Compound, Space group, System, Method, Remark, Result, observed
AgBi2CuIn2, F222, -, r²SCAN, -, density of states within about 0.2 eV of the Fermi level 0.372 states/eV per atom, -
AcHO, R-3m, -, BEEF-vdW, doubtful: it includes the strain energy of another functional's geometry, formation energy -2.20 eV per atom, -
PdNi6, R-3m, "(11-20) surface, 6.3 Å film", MACE-MPA-0 (machine-learned potential), -, surface energy 2.38 J/m², -
O3-CoNaO2, -, "(11-20) face, 8.7 Å film", r²SCAN, "doubtful: the run may have ended in a false, metastable or unconverged electronic or spin state", computed band gap 0.50 eV, -
AcHO2, P21/m, "(100) face, 4.3 Å film", r²SCAN, -, surface energy 0.54 J/m², -
Ca2PbS6SrZn2, Amm2, -, SevenNet-0 (machine-learned potential), doubtful: the cell and its end members may not have kept one structure, energy of mixing from PbCaZnS3 and SrCaZnS3 in the Cmcm structure -0.189 meV/atom, -
CN2VW2, P-6m2, "Zr(W) center, 1 in 8", PBEsol+DMFT, -, largest lasting moment of a d shell in the paramagnet 0.083 μB; largest instantaneous moment of a d shell 1.699 μB, -
Au5InSb2, P21/m, "(100) face, 9.7 Å film", HSE, -, computed band gap 0.00 eV, -
Al2MoTi3, P-3m1, "(10-10) face, 3.9 Å film", GGA-PBEsol, -, density of states within about 0.2 eV of the Fermi level 1.359 states/eV per atom, -
CrSe8V3, R-3m, "ultrathin sheet, 2 layers", PBEsol+DMFT, -, computed band gap 0.00 eV, -
ordered BeSnP0.5As1.5, C2, "Te(P) center, 1 in 6", HSE, -, computed widest gap near the Fermi level 1.267 eV; computed gap between filled and empty levels 0.000 eV, -
Mo3TaTi2, P4mm, "(110) face, 4.4 Å film", GGA-PBEsol, -, computed band gap 0.00 eV, -
Cr2Rh5, C2/c, "(001) surface, 10.1 Å film", GGA-PBEsol, -, magnetic moment 0.19 μB per atom, -
Y3IrAg2, P-3m1, -, PET-OMat-S (machine-learned potential), -, shear modulus (Hill average) 32.26 GPa; Young's modulus (Hill average) 85.73 GPa; elastic constant C11 128.4 GPa; elastic constant C12 69.52 GPa; elastic constant C13 54.80 GPa; elastic constant C33 135.0 GPa, -
O9Sr3TaTi2, P-3m1, "Sr(Ti)^0 center, 45-atom cell, from the pure elements", N12, doubtful: it includes the strain energy of another functional's geometry, formation energy 3.34 eV, -
BaO8Ru2, C2/m, "(110) face, 14.1 Å film", GGA-PBEsol, -, density of states within about 0.2 eV of the Fermi level 0.746 states/eV per atom; spin polarisation near the Fermi level 74.42 %; largest spin moment on one atom 0.447 μB, -
Cu2Se4SnTl2, Fmm2, "(110) face, 8.0 Å film", r²SCAN, -, ionization energy 5.32 eV, -
Ag4Au3, -, "(001) surface slab, about 12 Å thick, with Hg for the outermost Ag", HSE, -, computed band gap 0.00 eV, -
HFeO2, P1, -, HSE, -, computed widest gap near the Fermi level 3.386 eV; computed gap between filled and empty levels 3.386 eV; largest spin moment on one atom 4.120 μB, "HFeO2 (Pnma): ordered moment = 3.8 μB (powder, for Fe, quoted from Bocquet and Kennedy)"
Fe3MnSe4, P-42m, "Te(Se) center, 1 in 16", GGA-PBEsol, -, substitution energy 0.66 eV, -
As2GaSe3Y6, C2/m, "C(i)^0 center, 36-atom cell, from the pure elements", GGA-PBEsol, doubtful: it relaxed to a cell whose proportions differ from the given one's by over 8%, formation energy 1.24 eV, -
AlAsSSi, P3m1, "ultrathin sheet, 1 layer", PET-MAD-S 1.6+D3(BJ) (machine-learned potential), -, cleavage energy 0.30 J/m², -
AsAuTe4, C2/m, "(010) face, 4.2 Å film", r²SCAN, -, work function 4.25 eV, -
Rb2CdCl2Br2, I4/mmm, "neutral Rb vacancy, 35-atom cell", r2SCAN+rVV10, -, net spin moment of the cell 1 μB; largest spin moment on one atom 0.143 μB, -